Simulation summary

NaI (sodium iodide) (space group Fm-3m); PBEsol; ν (Hill average): 0.274; polycrystalline P-wave velocity: 2.793 km/s; polycrystalline shear wave velocity: 1.560 km/s; Debye characteristic temperature from elastic data: 161.5 K [experimental value: Poisson's ratio 0.28 (single crystal, 300 K, isotropic average of handbook single-crystal elastic constants), longitudinal speed of sound 2.72 km/s (298 K), transverse speed of sound 1.518 km/s (NaCl structure, polycrystal, derived from elastic constants and density, VRH average), Debye temperature 164 K (cubic, single crystal)]
rock-salt RbF (space group Fm-3m), at 1 GPa; PBEsol; ν (Hill average): 0.306; polycrystalline P-wave velocity: 3.665 km/s; polycrystalline shear wave velocity: 1.938 km/s; Debye characteristic temperature from elastic data: 232.6 K [experimental value: RbF (Fm-3m) at ambient pressure: Poisson's ratio 0.276 (298.15 K); RbF (NaCl structure, Fm-3m) at ambient pressure: Debye temperature 212 K (298 K, from elastic constants, from room-temperature elastic constants); RbF (rock salt, Fm-3m) at ambient pressure: longitudinal speed of sound 3.416 km/s (295 K, Hill average of single-crystal constants, ultrasonic pulse), transverse speed of sound 1.82 km/s (polycrystal)]
α-CsCl (space group Pm-3m); PBEsol; ν (Hill average): 0.255; polycrystalline P-wave velocity: 2.815 km/s; polycrystalline shear wave velocity: 1.614 km/s; Debye characteristic temperature from elastic data: 165.6 K [experimental value: Poisson's ratio 0.265 (CsCl type, 286 K, Hill average from single-crystal constants, ultrasonic pulse), longitudinal speed of sound 2.809 km/s (CsCl type, 298 K, Hill average from single-crystal constants, ultrasonic pulse), transverse speed of sound 1.586 km/s (CsCl type, 298 K, Hill average from single-crystal constants, ultrasonic pulse), Debye temperature 174 K (CsCl structure, 0 K, calorimetric, low-temperature limit, low-temperature specific heat)]
CaCl2 (calcium dichloride) (space group Fm-3m); PBEsol; ν (Hill average): 0.347; polycrystalline P-wave velocity: 5.008 km/s; polycrystalline shear wave velocity: 2.424 km/s; Debye characteristic temperature from elastic data: 280.1 K
zinc-blende InSb (space group F-43m); PBEsol; ν (Hill average): 0.294; polycrystalline P-wave velocity: 3.506 km/s; polycrystalline shear wave velocity: 1.892 km/s; Debye characteristic temperature from elastic data: 192.8 K [experimental value: Poisson's ratio 0.298 (isotropic average of measured elastic constants), longitudinal speed of sound 3.59 km/s (293 K), transverse speed of sound 1.91 km/s (293 K), Debye temperature 203 K (zincblende, 300 K)]
B1 muriate of potash; PBEsol; ν (Hill average): 0.273; polycrystalline P-wave velocity: 3.969 km/s; polycrystalline shear wave velocity: 2.219 km/s; Debye characteristic temperature from elastic data: 235.5 K [experimental value: Poisson's ratio 0.274 (300 K, isotropic average from elastic constants), longitudinal speed of sound 3.88 km/s (sylvite, isotropic polycrystal average), transverse speed of sound 2.196 km/s (rock salt, single crystal, 298 K, Hill average of single-crystal elastic constants, ultrasonic pulse), Debye temperature 230 K (sylvite)]
fcc calcium metal (space group Fm-3m), external pressure of 1.5 GPa; PBEsol; ν (Hill average): 0.340; polycrystalline P-wave velocity: 4.309 km/s; polycrystalline shear wave velocity: 2.123 km/s; Debye characteristic temperature from elastic data: 211.8 K [experimental value: Ca (Fm-3m) at ambient pressure: longitudinal speed of sound 4.39 km/s; Ca (fcc, Fm-3m) at ambient pressure: Poisson's ratio 0.31 (polycrystal), Debye temperature 230 K (low-temperature value); Ca (α (Cu type, fcc), Fm-3m) at ambient pressure: transverse speed of sound 2210 m/s]
α-Sn (space group Fd-3m), at 6 GPa; PBEsol; ν (Hill average): 0.354; polycrystalline P-wave velocity: 3.973 km/s; polycrystalline shear wave velocity: 1.887 km/s; Debye characteristic temperature from elastic data: 200.4 K [experimental value: Sn (I41/amd) at ambient pressure: Poisson's ratio 0.36, longitudinal speed of sound 3.32 km/s (polycrystal, 295 K), transverse speed of sound 1.67 km/s (polycrystal, 295 K); Sn (gray, Fd-3m) at ambient pressure: Debye temperature 210 K]
PtBiSe (space group P213); PBEsol; ν (Hill average): 0.350; polycrystalline P-wave velocity: 3.609 km/s; polycrystalline shear wave velocity: 1.735 km/s; Debye characteristic temperature from elastic data: 206.2 K
diamond cubic elemental silicon (space group Fd-3m); PBE; ν (Hill average): 0.215; HV (empirical estimate): 9.466 GPa; polycrystalline P-wave velocity: 8.696 km/s; polycrystalline shear wave velocity: 5.242 km/s; Debye characteristic temperature from elastic data: 631.1 K [experimental value: Poisson's ratio 0.23 (substrate), microindentation hardness 11.27 GPa, longitudinal speed of sound 9 km/s (cubic), transverse speed of sound 5.35 km/s (298 K, isotropic average from elastic moduli), Debye temperature 649 K (0 K, from elastic constants)]
KF (potassium fluoride) (space group Fm-3m); PBEsol; ν (Hill average): 0.272; polycrystalline P-wave velocity: 4.756 km/s; polycrystalline shear wave velocity: 2.661 km/s; Debye characteristic temperature from elastic data: 333.3 K [experimental value: Poisson's ratio 0.275 (isotropic average of measured elastic constants), longitudinal speed of sound 4.63 km/s (rock salt, 300 K, Hill average of single-crystal constants, ultrasonic pulse), transverse speed of sound 2.571 km/s (rock salt, 295 K, Hill average of single-crystal constants, ultrasonic pulse), Debye temperature 335 K]
rock-salt CsBr (space group Fm-3m); PBE; ν (Hill average): 0.288; polycrystalline P-wave velocity: 2.217 km/s; polycrystalline shear wave velocity: 1.210 km/s; Debye characteristic temperature from elastic data: 108.8 K [experimental value: CsBr (CsCl type, Pm-3m): longitudinal speed of sound 2.491 km/s (single crystal, 286 K, Hill average of single-crystal constants, ultrasonic pulse), transverse speed of sound 1.413 km/s (single crystal, 286 K, Hill average of single-crystal constants, ultrasonic pulse); CsBr (Pm-3m): Poisson's ratio 0.266 (polycrystal, 293 K, Hill average computed from single-crystal elastic constants), Debye temperature 148.8 K]
AgCs2AsBr6 (space group Fm-3m); PBEsol; ν (Hill average): 0.320; polycrystalline P-wave velocity: 3.068 km/s; polycrystalline shear wave velocity: 1.579 km/s; Debye characteristic temperature from elastic data: 166.6 K
antifluorite dilithium selenide; PBEsol; ν (Hill average): 0.197; polycrystalline P-wave velocity: 4.926 km/s; polycrystalline shear wave velocity: 3.027 km/s; Debye characteristic temperature from elastic data: 382.9 K
BN (boron nitride) (space group F-43m), external pressure of 20 GPa; PBEsol; ν (Hill average): 0.148; polycrystalline P-wave velocity: 16.65 km/s; polycrystalline shear wave velocity: 10.70 km/s; Debye characteristic temperature from elastic data: 1971 K [experimental value: BN (cubic, F-43m) at ambient pressure: Poisson's ratio 0.12, longitudinal speed of sound 16365 m/s (polycrystal, sintered single-phase compact); BN (zinc blende, F-43m) at ambient pressure: transverse speed of sound 10780 m/s, or 10.78 km/s (average calculated from measured elastic moduli); BN (zincblende, F-43m) at ambient pressure: Debye temperature 1700 K (derived from infrared spectrum, infrared spectroscopy)]
rock-salt calcium monoselenide (space group Fm-3m); PBEsol; ν (Hill average): 0.227; polycrystalline P-wave velocity: 5.022 km/s; polycrystalline shear wave velocity: 2.984 km/s; Debye characteristic temperature from elastic data: 335.3 K
B1 titanium(IV) carbide; PBEsol; ν (Hill average): 0.217; polycrystalline P-wave velocity: 10.16 km/s; polycrystalline shear wave velocity: 6.108 km/s; Debye characteristic temperature from elastic data: 937.0 K [experimental value: Poisson's ratio 0.1908, longitudinal speed of sound 10.09 km/s (ceramic, 96% dense, pulse-echo ultrasonic), transverse speed of sound 6.1 km/s (ceramic, 96% dense, pulse-echo ultrasonic), Debye temperature 923 K]
vacancy-ordered double perovskite rubidium chloroplatinate (space group Fm-3m), at the lattice parameters of Cs2PtCl6; r²SCAN; ν (Hill average): 0.195; polycrystalline P-wave velocity: 2.042 km/s; polycrystalline shear wave velocity: 1.258 km/s; Debye characteristic temperature from elastic data: 132.3 K
perovskite KZnF3 (space group Pm-3m); PBEsol; ν (Hill average): 0.302; polycrystalline P-wave velocity: 5.676 km/s; polycrystalline shear wave velocity: 3.021 km/s; Debye characteristic temperature from elastic data: 423.5 K [experimental value: Poisson's ratio 0.289 (perovskite, 295 K, Hill average of measured single-crystal constants, ultrasonic pulse), longitudinal speed of sound 5.733 km/s (perovskite, 295 K, Hill average of measured single-crystal constants, ultrasonic pulse), transverse speed of sound 3.121 km/s (perovskite, 295 K, Hill average of measured single-crystal constants, ultrasonic pulse), Debye temperature 438 K (295 K, from elastic constants, VRH average of room-temperature elastic constants of Rousseau et al.)]
BeTe (beryllium telluride) (space group F-43m), uniaxial strain ∥ [111]: +0.5%; PBEsol; ν (Hill average): 0.222; polycrystalline P-wave velocity: 4.739 km/s; polycrystalline shear wave velocity: 2.833 km/s; Debye characteristic temperature from elastic data: 332.5 K
rock-salt RbI (space group Fm-3m); PET-OMAD-S (machine-learned potential); ν (Hill average): 0.304; polycrystalline P-wave velocity: 2.202 km/s; polycrystalline shear wave velocity: 1.169 km/s; Debye characteristic temperature from elastic data: 106.6 K [experimental value: Poisson's ratio 0.304 (rock salt, 295 K, Hill average of measured single-crystal constants, ultrasonic pulse), longitudinal speed of sound 2.245 km/s (298 K), transverse speed of sound 1.16 km/s (B1, polycrystal), Debye temperature 99 K (NaCl type, diffraction, from X-ray Debye-Waller factors)]
Sr3NBi (space group Pm-3m); PET-OMAD-S (machine-learned potential); ν (Hill average): 0.162; polycrystalline P-wave velocity: 4.259 km/s; polycrystalline shear wave velocity: 2.704 km/s; Debye characteristic temperature from elastic data: 292.9 K
B2 ScAg (space group Pm-3m); PET-OMAD-S (machine-learned potential); ν (Hill average): 0.333; polycrystalline P-wave velocity: 4.421 km/s; polycrystalline shear wave velocity: 2.213 km/s; Debye characteristic temperature from elastic data: 275.4 K
cubic dirubidium selenide, external pressure of 0.5 GPa; PBEsol; ν (Hill average): 0.323; polycrystalline P-wave velocity: 2.820 km/s; polycrystalline shear wave velocity: 1.440 km/s; Debye characteristic temperature from elastic data: 139.8 K
zinc-blende GaP (space group F-43m), +1.2% biaxial strain in the (001) plane; PBEsol; ν (Hill average): 0.232; polycrystalline P-wave velocity: 6.042 km/s; polycrystalline shear wave velocity: 3.571 km/s; Debye characteristic temperature from elastic data: 431.4 K [experimental value: unstrained GaP (F-43m): Poisson's ratio 0.31 (single crystal), longitudinal speed of sound 6.32 km/s (298 K), transverse speed of sound 3.75 km/s; unstrained GaP (cubic, F-43m): Debye temperature 445 K (300 K)]
zinc-blende CdTe (space group F-43m); PBEsol; ν (Hill average): 0.349; polycrystalline P-wave velocity: 3.232 km/s; polycrystalline shear wave velocity: 1.557 km/s; Debye characteristic temperature from elastic data: 160.3 K [experimental value: Poisson's ratio 0.4, longitudinal speed of sound 3.4 km/s (zincblende, 300 K), transverse speed of sound 1.7 km/s (zincblende, 300 K), Debye temperature 160 K (calorimetric, limit T to 0 K)]
rock-salt lead monotelluride (space group Fm-3m); PBE; ν (Hill average): 0.241; polycrystalline P-wave velocity: 3.007 km/s; polycrystalline shear wave velocity: 1.756 km/s; Debye characteristic temperature from elastic data: 176.8 K [experimental value: Poisson's ratio 0.28 (300 K, ultrasonic pulse-echo), longitudinal speed of sound 2910 m/s (300 K, ultrasonic pulse-echo), transverse speed of sound 1600 m/s (NaCl type), Debye temperature 130 K (calorimetric, average over 20-260 K)]
TiTaAl2 (space group Pmmm); r²SCAN; ν (Hill average): 0.265; polycrystalline P-wave velocity: 5.893 km/s; polycrystalline shear wave velocity: 3.330 km/s; Debye characteristic temperature from elastic data: 435.3 K
TiTaW2 (space group Cmm2); PBEsol; ν (Hill average): 0.349; polycrystalline P-wave velocity: 4.612 km/s; polycrystalline shear wave velocity: 2.224 km/s; Debye characteristic temperature from elastic data: 294.0 K
zinc-blende indium monophosphide (space group F-43m); PBEsol; ν (Hill average): 0.291; HV (empirical estimate): 4.889 GPa; polycrystalline P-wave velocity: 4.803 km/s; polycrystalline shear wave velocity: 2.606 km/s; Debye characteristic temperature from elastic data: 294.5 K [experimental value: Poisson's ratio 0.292 (isotropic average of measured elastic constants), nanoindentation hardness 6.41 GPa, longitudinal speed of sound 5.13 km/s, transverse speed of sound 3.08 km/s, Debye temperature 420 K]
B2 RhMg; PBEsol; ν (Hill average): 0.284; polycrystalline P-wave velocity: 5.483 km/s; polycrystalline shear wave velocity: 3.013 km/s; Debye characteristic temperature from elastic data: 408.6 K
rock-salt YN (space group Fm-3m); PET-OMAD-S (machine-learned potential); ν (Hill average): 0.193; polycrystalline P-wave velocity: 7.301 km/s; polycrystalline shear wave velocity: 4.505 km/s; Debye characteristic temperature from elastic data: 609.4 K